Calculations on a neutral Ti vacancy (next to 8 Cu and 4 Ti) in Cu4AgTi3 in Pmm2 (32 atoms/cell) with hybrid DFT (HSE06) yield a density of states within about 0.4 eV of the Fermi energy of 0.538 states/eV per atom.
Calculations on the (110) surface of Sr3Cu4Al2 in C2/m (16.0 Å film) with DFT (r2SCAN) yield a specific surface energy of 1.0 J m-2.
With DFT (LDA), we obtain for the PbCs2Cl2At2(100) surface in I4/mmm (8.5 Å thick) a conduction band minimum below the vacuum level of 3.2 eV.
With DFT (PBEsol), we obtain for a neutral Se antisite on the Te site (site 2 of 4) in ZnCd6Se3Te4 in P1 (pure-element reservoirs, 28-atom supercell) a formation energy E_f of -0.4 eV.
Calculations on Sc substituting for Co in B2 CoFe in Pm-3m (12.5% Sc) with DFT (r2SCAN) yield a density of states within about 0.4 eV of the Fermi energy of 0.410 states/eV per atom, a spin polarization near E_F of -24.65 %, a net μ_spin per cell of 34.28 μ_B and a largest single-site spin moment (m_max) of 2.963 μ_B.
Calculations on the AuBaSbTe3(010) surface in P21/m (4.4 Å thick) with vdW-DF2 yield a valence band maximum below the vacuum level of 4.8 eV.
Calculations on a neutral Pt antisite on the Bi site (site 1 of 2) in Bi5PtSr8 in I-4 (pure-element reservoirs, 28-atom supercell) with DFT (r2SCAN) yield a formation energy E_f of 0.7 eV.
Calculations on a neutral S antisite on the Sn site in HgSn2S3 in I4/mmm (30 atoms/cell) with DFT (PBEsol) yield a density of states within about 0.4 eV of the Fermi energy of 0.327 states/eV per atom.
With hybrid DFT (HSE06), we obtain for Cd replacing Tl (9-fold site) in Tl9GdTe6 in I4/m (substituted fraction x = 1/18) a calculated widest DOS gap near the Fermi level E_F of 0.313 eV and a calculated E_LUMO − E_HOMO of 0.000 eV.
With DFT (r2SCAN), we obtain for the zirconium carbosulfide MAX phase(11-20) surface (5.1 Å thick) an average nearest-neighbor distance ⟨d_NN⟩ of 2.330 angstrom, a slab thickness d between the centres of the outermost atoms of 3.915 angstrom and a smallest interatomic separation of 2.193 angstrom.
Calculations on a neutral Ba vacancy (site 2 of 2) in Ir2CaBa3O9 in P-3m1 (30 atoms/cell) with DFT (PBEsol) (remark: doubtful) yield a density of states within about 0.4 eV of the Fermi energy of 0.567 states/eV per atom, a spin polarization near E_F of -1.66 %, a net μ_spin per cell of 2.113 μ_B and a largest single-site spin moment (m_max) of 0.622 μ_B.
Experimentally, NiLaO3 (R-3c) has a volume of 11.30 Å³/atom (diffraction). Calculations on NiLaO3 in C2/c with DFT (r2SCAN) (remark: doubtful) yield a volume of 11 A^3/atom.
Calculations on the Mo2MgSi2(100) surface in P4/mbm (13.2 Å thick) with HSEsol yield a calculated bandgap of 0.0 eV.
Calculations on S replacing As (site 4 of 4) in Al7P3As4 in P1 (substituted fraction x = 1/8) with DFT (r2SCAN) yield an energy of substitution of 0.3 eV.
Calculations on Co2HfSc in P4/mmm with MS1 yield a magnetic moment per atom of 0.3 μB per atom.
With PBEsol+D3(BJ), we obtain for a 2D sheet of berndtite (tin(IV) sulfide) in P-3m1 (number of layers: 3) a m_e* of 0.37 mₑ.
Calculations on Ni replacing Rh in SnRhMg2 in P63/mmc (substituted fraction x = 1/8) with r2SCAN+rVV10 yield an energy of substitution of 0.8 eV.
Calculations on Ca replacing Ti in lithium niobate-type magnesium metatitanate (substituted fraction x = 1/8) with DFT (PBEsol) yield a net μ_spin per cell of 2 μ_B and a largest single-site spin moment (m_max) of 0.444 μ_B.
Calculations on ferroelectric RbH2PO4 in Fdd2 with DD-r2SCANH yield a calculated widest DOS gap near the Fermi level E_F of 9.999 eV and a calculated E_LUMO − E_HOMO of 9.999 eV.
With vdW-DF3-opt1, we obtain for a film, in (110) orientation, of CaBa3 (approximately 14 Å thick, with La on the outermost Ba sites) a work function of 3.0 eV.
With hybrid DFT (HSE06), we obtain for a (10-10) film of PbSnS2 (about 8 Å thick ({211} on the underlying cubic axes), with Zn for the outermost Pb) a calculated E_g^dir of 0.994 eV.
Calculations on the Ni4ZrP2(001) surface in P42/mnm (3.5 Å thick) with DFT (r2SCAN) yield a density of states within about 0.2 eV of the Fermi energy of 0.782 states/eV per atom.
Calculations on Zn replacing Cd in chalcopyrite cadmium germanium arsenide (substituted fraction x = 1/10) with MACE-MPA-0 (machine-learned potential) yield an energy of substitution of -0.2 eV.
With DFT (PBEsol), we obtain for Fe substituting for Cu in delafossite LaCuO2 in R-3m (1 in 8) a cell parameter a of 3.830 angstrom, a c lattice constant of 16.75 angstrom, a mean distance between the dopant and its 2 nearest neighbours of 1.775 angstrom and a volume change per atom of 0.105 %.